Calculated properties

Formula; Symmetry; Theory; Result; measured
Al3O3(PO4); P31m; r2SCAN; "shear elastic modulus 61 GPa; Young's modulus 163 GPa"; -
BeCd2ZnAs8; #21; r²SCAN+rVV10; "shear elastic modulus 29 GPa; Young's modulus 74 GPa"; -
V2SnC MAX phase; P63/mmc; r2SCAN; "shear elastic modulus 80 GPa; Young's modulus 201 GPa"; -
cubic barium zirconate; -; r2SCAN; "shear elastic modulus 101 GPa; Young's modulus 250 GPa"; shear modulus 103 GPa, Young's modulus 240.5 GPa (polycrystal, 96% dense, 298 K)
GaAsSe; #164; r²SCAN+rVV10; "shear elastic modulus 21 GPa; Young's modulus 51 GPa"; -
La3Sb2Te3; I4/mmm; r²SCAN+rVV10; "shear elastic modulus 26 GPa; Young's modulus 67 GPa"; -
Mg2SnAs2; #164; r²SCAN+rVV10; "shear elastic modulus 36 GPa; Young's modulus 89 GPa"; -
Rh2Sn3S3; R-3; r²SCAN+rVV10; "shear elastic modulus 60 GPa; Young's modulus 152 GPa"; -
Sc3GaZr3O12; #146; r2SCAN; "shear elastic modulus 87 GPa; Young's modulus 230 GPa"; -
LiDy2NbO6; #146; r2SCAN; "shear elastic modulus 50 GPa; Young's modulus 118 GPa"; -
TlSbO2; #57; PBEsol; "shear elastic modulus 14 GPa; Young's modulus 34 GPa"; -
W4FeB4; C2/m; r2SCAN; "shear elastic modulus 203 GPa; Young's modulus 508 GPa"; -
LaNi2As2; I4/mmm; r2SCAN; shear elastic modulus 41 GPa; -
SrCa4SnSi2O8I4; P1; r2SCAN; "shear elastic modulus 17 GPa; Young's modulus 45 GPa"; -
cobalt sulfarsenide (CoAsS); #31; r2SCAN; "shear elastic modulus 110 GPa; Young's modulus 262 GPa"; -
KNaLiAs; #164; r2SCAN; "shear elastic modulus 14 GPa; Young's modulus 34 GPa"; -
KIr2O4; #11; r2SCAN; "shear elastic modulus 34 GPa; Young's modulus 91 GPa"; -
TlBaMg3V3O12; #15; r2SCAN; "shear elastic modulus 48 GPa; Young's modulus 124 GPa"; -
Hg3In6P7Se2; Imm2; r²SCAN+rVV10; "shear elastic modulus 21 GPa; Young's modulus 56 GPa"; -
Cu3PSe2S2; #31; r²SCAN+rVV10; "shear elastic modulus 34 GPa; Young's modulus 90 GPa"; -
zinc-blende manganese selenide; #216; r2SCAN; "shear elastic modulus 15 GPa; Young's modulus 41 GPa"; -
Sr9O7; R-3m; PBEsol; "shear elastic modulus 21 GPa; Young's modulus 56 GPa"; -
RuRhAl4; #123; r2SCAN; "shear elastic modulus 100 GPa; Young's modulus 253 GPa"; -
Cu2NiO2; C2/c; r²SCAN+U; "shear elastic modulus 23 GPa; Young's modulus 64 GPa"; -